{"compound": "Ir2S3", "space_group": "Pbcn", "method": "PBEsol", "formation energy [eV per atom]": -0.48, "measured": "formation enthalpy -234 kJ/mol"}
{"compound": "ordered Hf0.375Zr0.625N", "space_group": "R-3m, no. 166", "method": "SOGGA", "density of states within about 0.4 eV of the Fermi level [states/eV per atom]": 0.307}
{"compound": "BaBiSbZn(100) slab", "space_group": "I4/mmm, no. 139", "system": "t_film = 6.8 Å", "method": "PBEsol", "mean distance to the nearest neighbour [Å]": 2.983, "distance between the film's outermost nuclei [Å]": 4.850, "shortest distance between two atoms [Å]": 2.628}
{"compound": "Co2InNb2(100) slab", "space_group": "P4/mbm, no. 127", "system": "t_film = 10.5 Å", "method": "LDA", "density of states within about 0.2 eV of the Fermi level [states/eV per atom]": 0.939}
{"compound": "BaLi4Sb2", "space_group": "C2/m, no. 12", "method": "r2SCAN", "volume [Å³ per atom]": 24.9}
{"compound": "ordered HfSnS1.5Se2.5", "space_group": "P3m1, no. 156", "system": "neutral Hf self-interstitial (Hf_i), supercell size: 36 atoms, reference: pure elements", "method": "HSE06+D3(BJ)", "remark": "doubtful: it includes the strain energy of another functional's geometry", "formation energy [eV]": -2.82}
{"compound": "As6Ca3HfSc2(010) slab", "space_group": "C2/m, no. 12", "system": "t_film = 11.8 Å", "method": "HSE06", "remark": "doubtful: this k-mesh is coarse for a metal", "ionization potential [eV]": 4.33}
{"compound": "LaNiIn", "space_group": "P31m", "system": "Mg substituting for In, 1 in 9", "method": "PBEsol", "density of states within about 0.4 eV of the Fermi level [states/eV per atom]": 0.721}
{"compound": "Ge8Si5C3", "space_group": "Cm", "method": "HISS", "density of states within about 0.4 eV of the Fermi level [states/eV per atom]": 0.034}
{"compound": "C4NTi4W", "space_group": "R-3m, no. 166", "system": "neutral W vacancy (VW), 40-atom supercell", "method": "PBEsol", "density of states within about 0.4 eV of the Fermi level [states/eV per atom]": 0.276}
{"compound": "SrPtH4", "space_group": "Immm", "system": "(001) surface, 10.5 Å film", "method": "HSEsol", "computed smallest direct gap [eV]": 2.785}
{"compound": "Ba2O5W", "space_group": "Pnma, no. 62", "system": "Sb on the W site (SbW), 1/4 substitution", "method": "PBEsol", "computed widest gap near the Fermi level [eV]": 2.711, "computed gap between filled and empty levels [eV]": 0.000, "measured": "undoped Ba2O5W (Pnma): band gap 3.9 eV (powder, UV-vis diffuse reflectance)"}
{"compound": "D022 NbPd3", "system": "Zn on the Pd site (ZnPd) (site 2 of 2), 1/27 substitution", "method": "r2SCAN", "substitution energy [eV]": 0.37}
{"compound": "orthorhombic BaS3V(110) slab", "system": "t_film = 5.7 Å", "method": "r2SCAN", "remark": "doubtful: this method may have relaxed the cell to another structure than the given one", "net magnetic moment [μB per atom]": 0.20}
{"compound": "Ga2Ta3Zr", "space_group": "Fmm2, no. 42", "system": "Hf on the Ta site (HfTa) (next to 4 Ga, 8 Ta and 3 Zr), 1/18 substitution", "method": "r2SCAN", "density of states within about 0.4 eV of the Fermi level [states/eV per atom]": 0.445}
{"compound": "C3Ge6Si5", "space_group": "Cm, no. 8", "system": "P on the C site (PC) (next to 4 Ge), 1/6 substitution", "method": "AM05", "density of states within about 0.4 eV of the Fermi level [states/eV per atom]": 0.129}